First-principles data

revTPSS gives In2PAs (space group P3m1) a computed band gap of 0.22 eV.
HSE06 predicts that Li2SiN2 (space group I4/mmm) has a computed band gap of 1.84 eV.
PBEsol gives IrCu (space group Pmmn) a computed band gap of 0.00 eV.
HSE06@PBE predicts that α-magnesium antimonide has a computed band gap of 0.56 eV. Experiment gives Mg3Sb2 (P-3m1) a band gap of 0.82 eV (α, 298 K).
GW (G₀W₀@PBE) predicts that cubic barium fluoride has a computed band gap of 9.69 eV. As measured, BaF2 (Fm-3m) has a band gap of 10.6 eV.
GW (G₀W₀@PBEsol) predicts that zinc-blende gallium arsenide (ε_[001] = +1.5%, uniaxial) has a computed band gap of 1.10 eV. Experimentally, unstrained GaAs (zincblende, F-43m) has a band gap of 1.43 eV.
BLYP gives B2 cobalt aluminide a computed band gap of 0.00 eV. When it is measured, the band gap is 0 eV (metallic, no gap).
r²SCAN gives thallium bismuth selenide (TlBiSe2) (space group I4/mcm) a computed band gap of 0.47 eV.
PBE0 gives InGaN2 (space group P3m1) a computed band gap of 2.11 eV. Experiment gives In0.5Ga0.5N (alloy, wurtzite, P63mc) a band gap of 1.75 eV (film, 295 K, optical absorption).
PBEsol predicts that LuVSe4 (space group I4_1/amd) has a computed band gap of 0.20 eV.
HSE06+D3(BJ) predicts that Ca4S3O (space group Pm-3m) has a computed band gap of 3.41 eV.
LDA gives layered LiCoO2 (space group R-3m) a computed band gap of 0.91 eV.
PBE gives lithium zirconium nitride (Li2ZrN2) (space group P-3m1) a computed band gap of 1.75 eV.
LDA predicts that LiF (space group Fm-3m) has a computed band gap of 9.37 eV. When it is measured, the band gap is 13.7 eV (single crystal, direct).
PBEsol gives fluorite-type strontium fluoride ((001)-plane biaxial strain: -3.6%) a computed band gap of 6.88 eV.
LDA predicts that matlockite-type CaFCl (P = 2 GPa) has a computed band gap of 5.61 eV.
HSE06@PBE predicts that PbHgO2 (space group R-3m) has a computed band gap of 1.96 eV.
HSE06 predicts that HfPdPb (space group F-43m) has a computed band gap of 0.48 eV.
PBEsol predicts that wurtzite copper(I) iodide has a computed band gap of 1.24 eV. Experiment gives CuI (F-43m) a band gap of 3.0 eV.
GW (G₀W₀@PBEsol) predicts that Li2O (space group Fm-3m) has a computed band gap of 7.40 eV. In experiments on Li2O (Fm-3m), the band gap is 8.0 eV.
GW (G₀W₀@PBE) gives zinc-blende aluminum antimonide a computed band gap of 1.75 eV. As measured, it has a band gap of 1.6 eV (sphalerite, 298 K).
PBE0 gives 3C-silicon carbide (ε_[110] = +2%, uniaxial) a computed band gap of 2.79 eV. In experiments on unstrained SiC (β, sphalerite, F-43m), the band gap is 2.3 eV (298 K).
HSE06@PBE gives ZrCO4 (space group I4_1/amd) a computed band gap of 6.42 eV.
LDA predicts that MgCuO2 (space group R3m) has a computed band gap of 0.00 eV.
r²SCAN predicts that SiSn (space group P6_3mc) ((0001)-plane biaxial strain: +2.25%) (remark: doubtful: the gap is so narrow that the bands may be crossed or inverted) has a computed band gap of 0.09 eV.
GW (G₀W₀@PBE) predicts that wurtzite SiGe ((0001)-plane biaxial strain: +1.2%) has a computed band gap of 0.69 eV. In experiments on Si0.5Ge0.5 (alloy, amorphous), the optical gap is 1.45 eV (film, hydrogenated a-Si,Ge:H, about 50 at.% Ge, glow discharge, Tauc plot).
GW (G₀W₀@PBE) gives epsilon-iron monosilicide (space group P2_13) (remark: doubtful) a computed band gap of 0.18 eV. Experimentally, it has a band gap of 0.06 eV (cubic, single crystal, electrical resistivity).
HSE06@PBE predicts that rock-salt barium selenide (P = 3 GPa) has a computed band gap of 2.57 eV. Experiment gives BaSe (Fm-3m) at ambient pressure a band gap of 3.7 eV.
PBEsol gives BP (space group P-6m2) a computed band gap of 0.00 eV. Experimentally, BP (phase not stated) has a band gap of 2.1 eV (approximate value).
r²SCAN gives K4HCl3 (space group Pm-3m) a computed band gap of 4.47 eV.
HSE06@PBE predicts that antifluorite sodium selenide (P = 2 GPa) has a computed band gap of 3.18 eV.
HSE06@PBE gives rock-salt rubidium fluoride a computed band gap of 7.79 eV. In the lab, RbF (Fm-3m) shows a band gap of 10.3 eV (NaCl structure).